Computed values

crystal, symmetry, case, experimental value, functional, remark, result
TiNbMo6, Amm2, -, -, DFT-PBEsol, -, bulk modulus 246 GPa
MgZrSb, P4/nmm, -, -, rev-vdW-DF2, -, formation energy -0.56 eV/atom
Sn3Ge2Si, P3m1, -, -, r2SCAN+rVV10, -, formation energy 0.07 eV/atom
Ru4GeSi3, R3, at 2 GPa, -, DFT (LDA), -, calculated smallest direct gap 0.287 eV
BeCu2GeTe2Se2, C2, -, -, DFT-r2SCAN, -, density 5.639 g/cm³; mean distance to the nearest neighbour 2.375 Å; lattice constant a 8.081 Å; lattice constant b 11.17 Å; lattice constant c 5.695 Å; β of the conventional cell 134.6 °
MnGaGe, P4/nmm, -2.4% [100] uniaxial strain, "unstrained MnGaGe (Cu2Sb type, P4/nmm): ordered moment 1.66 μB (for Mn, M(I) site)", vdW-DF, -, "density of states within about 0.2 eV of the Fermi level 0.508 states/eV per atom; spin polarisation near the Fermi level 36.13 %; largest spin moment on one atom 2.560 μB; uniaxial stress, positive in tension -1.745 GPa"
h-BN, -, shear strain of +1.2% between the [11-20] and [0001] directions, "unstrained BN (hexagonal, P63/mmc): band gap 5.9 eV (direct)", GW (G0W0@r2SCAN), -, calculated band gap 6.05 eV
Fr2RbBiF6, Fm-3m, -, -, PET-MAD-S 1.6 (machine-learned potential), -, bulk modulus 31 GPa
BiIn2SbTe6, Pm, "(001) biaxial strain, ε_∥ = +3%, ε_⊥ = 0", -, rVV10, without LO-TO splitting, highest zone-center phonon 134 cm-1
CaBeSe2, Cm, -, -, PET-OMAD-S (machine-learned potential), -, volume 22.5 Å³/atom
SrOs2O6, P-31m, -, -, SevenNet-l3i5 (machine-learned potential), -, bulk modulus 82 GPa
corundum-type V2O3, R-3c, -1.2% biaxial strain in the (10-10) plane, unstrained V2O3 (R-3c): volume 9.91 Å³/atom (diffraction), DFT-PBEsol, doubtful, volume 9.3 Å³/atom